DFT results

Calculations on monoclinic HfZr2TaSe8 (space group P2/m) (+0.8% strain applied along the [100] axis) with rev-vdW-DF2 yield a near-Fermi-level density of states (DOS, window half-width ≈ 0.4 eV) of 0.315 states/eV per atom, a strain-induced change in total energy of 0.506 meV per atom and a σ (uniaxial, tension positive) of 0.880 GPa.
With PBEsol+D3(BJ), we obtain for trigonal ordered InP0.5As0.5 (space group P-3m1) a near-Fermi-level density of states (DOS, window half-width ≈ 0.4 eV) of 0.399 states/eV per atom.
With HSE06, we obtain for monoclinic CaLa3Pt2Si2 (space group Pm) a calculated VBM–CBM gap of 0.00 eV.
With vdW-DF-C09, we obtain for tetragonal K2CdTiO4 (space group I-4) (shear strain of +3.38% between the [001] and [110] directions) (remark: doubtful) a mh* (harmonic average over directions) of 5.046 m₀.
With CHGNet 0.3.0 (machine-learned potential), we obtain for Ti2W3O12 (space group Pbcn) a bulk modulus B of 15 GPa.
Calculations on orthorhombic ordered W0.75Mo0.25O3 (space group Pmmm) with r²SCAN yield a lattice constant a of 3.804 Å, a lattice parameter b of 5.381 Å, a lattice constant c of 10.76 Å, a theoretical density of 6.330 g/cm3 and a mean nearest-neighbor separation of 1.901 Å.
Calculations on ilmenite-type MgGeO3 (space group R-3) with PBEsol yield a calculated Eg^dir of 4.069 eV. In the lab, MgGeO3 (Pbca) shows an optical gap of 5.68 eV (polycrystal, 295 K, diffuse reflectance).
With SevenNet-0 (machine-learned potential), we obtain for rhombohedral BaTl2Se2O8 (space group R-3m) a formation energy per atom of -1.27 eV/atom.
Calculations on monoclinic TiSn3S6Se2 (space group C2) with r²SCAN yield a min. S–1NN distance of 2.390 Å and a largest S–ligand distance in the first coordination shell of 2.623 Å.
With r²SCAN, we obtain for rhombohedral YAlCO (space group R-3m) a mean atomic volume of 13.4 Å³ per atom.
With PBEsol, we obtain for cubic Ti6ZnGa (space group Pm-3) (biaxial ε∥ = +3%, (001) plane) a near-Fermi-level density of states (DOS, window half-width ≈ 0.2 eV) of 0.938 states/eV per atom, a strain-induced change in total energy of 19.95 meV per atom and a mean in-plane stress (negative in compression) of 7.274 GPa.
Calculations on cubic IrIn2 (space group Fm-3m) with PBEsol yield a lowest optical phonon frequency at Γ (imaginary shown as negative) of 148.5 cm^-1.
Calculations on cubic KBaAs (space group F-43m) with LDA (remark: without LO-TO splitting) yield a highest Γ-point phonon frequency of 136 cm^-1.
With PBEsol, we obtain for cubic VMnFeGa (space group F-43m) a lattice constant a of 5.685 Å, a theoretical density of 8.368 g/cm3 and a mean nearest-neighbor separation of 2.462 Å.
With mBJ, we obtain for tetragonal AuAlS2 (space group P4_2/m) (remark: doubtful) a mh* (harmonic average over directions) of 1.377 m₀.
With PBEsol+DMFT, we obtain for C40 titanium disilicide (space group P6_222) a largest long-lived d-shell local moment in the paramagnetic state of 0.057 μ_B, a largest instantaneous d-electron local moment of 1.637 μ_B and a mass enhancement m*/m of 1.095.
Calculations on TiHf2VO8 (space group C222) (+2% biaxial strain in the (100) plane, other dimensions held) with HSE06 yield a maximum local spin moment of 0.891 μ_B.
Calculations on tetragonal Sr2GeO4 (strontium orthogermanate) (space group I4/mmm) with rigid-ion Morse (force field) yield a mean atomic volume of 13.1 Å³ per atom.
With LDA, we obtain for HfTaSnSe6 (space group Cm) (at 4.5 GPa) a near-Fermi-level density of states (DOS, window half-width ≈ 0.2 eV) of 0.257 states/eV per atom.
With PBEsol, we obtain for AlMnPd6 (space group P4/mmm) (remark: without LO-TO splitting) a highest Γ-point phonon frequency of 241 cm^-1.
With PBEsol, we obtain for Na2CdGeO4 (space group I-4) a bulk modulus B of 67 GPa.
Calculations on Mg2Hg3ZnS6 (space group P3m1) (on the lattice of Cd2Hg3ZnS6) with PBEsol yield a bulk modulus B of 52 GPa.
With M06-2X, we obtain for hexagonal InGaS3 (space group P6_1) (biaxial ε∥ = +2%, (0001) plane) a calculated Eg^dir of 5.708 eV. As measured, unstrained InGaS3 (P61) has a band gap of 2.73 eV (imaging spectroscopic ellipsometry).
Calculations on Mo3ReS6Te2 (space group Imm2) (-0.75% biaxial strain in the (010) plane) with rev-vdW-DF2 yield a mean atomic volume of 19.3 Å³ per atom.